DFT results

| Formula | Symmetry | System | Method | Remark | Result | experimental value |
|---|---|---|---|---|---|---|
| Nb2IrRh | P4/mmm, No. 123 | Hf-on-Nb substitution (Hf_Nb), on 1 of 16 sublattice sites | DFT-HSE06 | - | substitution energy E_sub -0.62 eV | - |
| GdCo2Si2 | I4/mmm, No. 139 | neutral Si vacancy (V_Si), supercell of 40 atoms | DFT-r2SCAN | - | near-Fermi-level density of states (DOS, window half-width ≈ 0.4 eV) 0.531 states/eV per atom; spin polarization ratio near the Fermi energy 4.64 %; total spin moment ms of the cell 0.169 μ_B; maximum site-projected spin moment 6.845 μ_B | - |
| Ti2PbN | R-3m | - | HISS | - | average volume per atom 15.0 Å^3/atom | - |
| TaSnSe4 | C2/m, No. 12 | atomically thin sheet, 3 ML | r2SCAN+D3(BJ) | doubtful | electron work function 5.37 eV | - |
| Y2IrRh | P4/mmm, No. 123 | - | DFT (LDA) | - | near-Fermi-level density of states (DOS, window half-width ≈ 0.4 eV) 0.441 states/eV per atom | - |
| CdI2-type NiO2 | - | Au-on-Ni substitution (Au_Ni), on 1 of 9 sublattice sites | HSE06+D3(BJ) | doubtful: it includes the strain energy of another functional's geometry | substitution energy E_sub 4.88 eV | - |
| MgCdS2 | Pmc21 | neutral Cd interstitial, 32-atom cell | HISS | - | calculated maximum bandgap in the neighbourhood of the Fermi energy 1.905 eV; calculated electronic gap between occupied and empty levels 1.905 eV | - |
| LaCu2P2 (100) | P4/nmm, No. 129 | slab thickness = 8.4 Å | DFT-r2SCAN | - | electron work function 3.94 eV | - |
| YVO3 | Pnma | - | DFT-r2SCAN | - | near-Fermi-level density of states (DOS, window half-width ≈ 0.4 eV) 0.206 states/eV per atom; spin polarization ratio near the Fermi energy 100 %; maximum site-projected spin moment 1.617 μ_B | ordered moment = 1.72 μB (low-temperature perovskite phase (below 75 K), single crystal, for V, neutron diffraction magnetic refinement) |
| HgZn4STe4 | Imm2 | (100) surface, 8.5 Å film | DFT (LDA) | - | electron affinity 3.77 eV | - |
| Zn4InGaMg2 | P-1, No. 2 | - | DFT-r2SCAN | - | a 3.236 angstrom; length of lattice vector b 4.766 angstrom; unit-cell parameter c 5.032 angstrom; density ρ 5.741 g cm⁻³; mean nearest-neighbor separation 2.728 angstrom; average bond length from Ga to its 12 closest atoms 2.911 angstrom | - |
| Pd4SeS7 | R3, No. 146 | - | TPSS | doubtful: it includes the strain energy of another functional's geometry | mixing enthalpy with respect to Pa-3 PdSe2 and Pa-3 PdS2 8.713 meV per atom | - |